Compound & Space group & Case & Theory & Theoretical band gap [eV] & experiment \\
\hline
1T'-TaTe2 & C2/m & - & BEEF-vdW & 0.00 & band gap 0 eV (metallic, no gap) \\
TaNbMnB4 & Imm2 & (010) surface, 6.4 Å film & HSE & 0.00 & - \\
(1 1 0) Zn2AgY3 surface & P4/mmm & film thickness 10.0 Å & HISS & 0.00 & - \\
Pb4S2SeTe & P4mm & - & HSEsol & 0.68 & - \\
CuCaP2 & - & (100)-oriented film, thickness: approx. 10 Å, indexing: ordered cell & HSE & 0.00 & - \\
SnGe3S2Se2 & R3m & (11-20) surface, 9.8 Å film & HSE & 0.87 & - \\
(10-10) MgCa2S3 surface & P-3m1 & film thickness 10.1 Å & HISS & 3.19 & - \\
RuCo2Ni2 & C2/m & - & PBEsol+DMFT & 0.00 & - \\
In2SSe2 & C2/m & two-dimensional (2D) nanosheet, layer number N = 1 & HSE06+D3(BJ) & 2.46 & - \\
marrite (PbAgAsS3) & - & (0 0 1) face, film thickness 10.8 Å & HSE12 & 2.70 & - \\
AgGaTe2 & P-4m2 & - & SCAN & 0.00 & AgGaTe2 (I-42d): band gap 1.32 eV \\
(0 1 0) SnNiSb surface & Pmn21 & film thickness 10.9 Å & GGA-PBEsol & 0.00 & - \\